formula & symmetry & case & method & remark & result & observed \\
\hline
(0001) Rb$_{3}$Bi surface & #194 & 17.4 Å slab & PBE & doubtful & work function Φ 2.2 eV & - \\
α-SnO & P4/nmm & sheet, 1 layer & r²SCAN+D3(BJ) & - & calculated E$_{g}$^dir 3.644 eV & bulk SnO (P4/nmm): smallest direct gap = 2.5 eV \\
(11$\bar{2}$0) AgAl surface & #166 & 4.4 Å slab & PBEsol & doubtful: it includes the strain energy of another functional's geometry & surface energy per unit area 1.2 J m⁻² & - \\
LaScSi2O7 & C2 & neutral O vacancy (site 2 of 4), 33-atom cell & r2SCAN & - & average nearest-neighbor outward relaxation at the defect site -0.233 Å; largest displacement of a host atom 0.265 Å & - \\
barium antimonate & #162 & - & PBEsol & - & mean atomic volume 16 Å3/atom & volume = 15.59 Å³/atom (294 K, diffraction) \\
InAl$_{2}$BP$_{4}$ & #156 & - & PBEsol & - & mean atomic volume 19 Å3/atom & - \\
ordered In$_{0.2}$Ga$_{0.6}$Al$_{0.2}$As & #44 & - & PET-MAD-S 1.6 (machine-learned potential) & - & mean atomic volume 24 Å3/atom & - \\
Fe$_{3}$Ni$_{2}$ & #123 & - & LDA & - & density of states within about 0.4 eV of the Fermi energy 0.783 states/eV per atom; near-E$_{F}$ spin polarization -31.11 %; highest spin magnetic moment among all atomic sites 2.663 μB & Fe0.6Ni0.4 (alloy, Fm-3m): ordered moment = 2.44 μB (polycrystal, for Fe, 298 K, disordered, neutron scattering) \\
CdGeI$_{4}$ & #6 & two-dimensional crystal, N = 2 layers & HSE06@PBE & - & E$_{vac}$ − E$_{CBM}$ 3.7 eV & - \\
TaWS$_{2}$Se$_{2}$ & #156 & neutral W$_\text{Ta}$ center, 24 atoms per supercell, pure elements as reference & PBE+D3(BJ) & - & defect formation energy 0.7 eV & - \\
GaSb & - & (110) film, about 9 Å thick & HSE06@PBE & - & ionization potential (IP) 4.8 eV & - \\
SrCu$_{2}$B$_{2}$O$_{6}$ & #140 & - & PBE & not the ground state & mean atomic volume 13 Å3/atom & volume = 12.25 Å³/atom (diffraction) \\
In$_{3}$PAsSb & #8 & - & PBEsol & doubtful & Debye temperature derived from elastic moduli 234.4 K & - \\
CaMnSi & #129 & - & SevenNet-0 (machine-learned potential) & - & mean atomic volume 19 Å3/atom & volume = 20.81 Å³/atom (diffraction) \\
(001) aluminum surface & #225 & 6.1 Å slab & PBE & - & surface energy per unit area 1.0 J m⁻² & Al (Fm-3m): mean surface energy = 0.98 J/m² (solid-vapor surface) \\
TbVO4 & I41/amd & - & SCAN & - & total magnetic moment per atom 1.0 μB/atom & - \\
Sb2Se3 & Pnma & - & PBE+D3(BJ) & - & hole effective mass m$_{h}$* harmonically averaged over directions 0.408 m0 & - \\
CsPbBr$_{2}$Cl & #123 & - & PBE+D3(BJ) & - & mean atomic volume 40 Å3/atom & - \\
TaW & Cmme & (110) surface, 9.2 Å film & r2SCAN & - & ⟨d$_{NN}$⟩ 2.656 Å; z$_{max}$ − z$_{min}$ of the slab's atomic positions 7.807 Å; minimum interatomic distance 2.523 Å & - \\
InGa2Al3N6 & Cm & neutral Al-on-Ga antisite (site 2 of 2), 36-atom cell, from the pure elements & PET-OMat-S (machine-learned potential) & - & defect formation energy -1.9 eV & - \\
Pt$_{4}$Ni$_{3}$PdSi$_{8}$ & #6 & - & RPBE & - & calculated bandgap 0.0 eV & - \\
Pt2GeSi & P21/m & (010) surface, 5.5 Å film & PBEsol & - & surface energy per unit area 1.5 J m⁻² & - \\
Ge2BiSbTe5 & Cm & (010) surface, 6.1 Å film & HSE06 & - & calculated E$_{g}$^dir 0.893 eV & - \\
arsenic selenide & #12 & two-dimensional crystal, 1 layer thick & PBE0@PBE & - & calculated E$_{g}$^dir 1.966 eV & bulk As2Se3 (phase not stated): smallest direct gap = 2.2 eV (single crystal, optical absorption and photoconduction) \\
NiSi & - & (100) film, about 8 Å thick, with Ge for the outermost Si & PBEsol & - & density of states within about 0.2 eV of the Fermi energy 0.558 states/eV per atom & - \\
In$_{3}$W & #225 & - & PBEsol & - & density of states within about 0.4 eV of the Fermi energy 1.118 states/eV per atom & - \\
ordered Mg$_{0.8}$Cd$_{0.2}$Se & #8 & neutral V$_\text{Se}$ center (site 1 of 5), 30 atoms per supercell, pure elements as reference & PBE & - & defect formation energy 3.5 eV & - \\
PbSnO$_{2}$ & #99 & two-dimensional crystal, N = 2 layers & rev-vdW-DF2 & - & energy of cleavage 0.6 J m⁻² & - \\
PtPdCo$_{2}$Ge$_{4}$ & #6 & - & PBE & - & average distance from Ge to its 6 nearest neighbors 2.504 Å & - \\
(0001) MoFe$_{3}$ surface & #194 & 4.0 Å slab & PBEsol & - & total magnetic moment per atom 0.2 μB/atom & - \\
In2PAs & P-4m2 & - & PBEsol & - & unit-cell edge length a 4.232 Å; unit-cell parameter c 5.980 Å & - \\
Bi2Sb2SeTe5 & - & sheet & r2SCAN & - & unit-cell edge length a 4.305 Å; lattice constant b 7.463 Å; z$_{max}$ − z$_{min}$ of the atomic positions 7.485 Å & - \\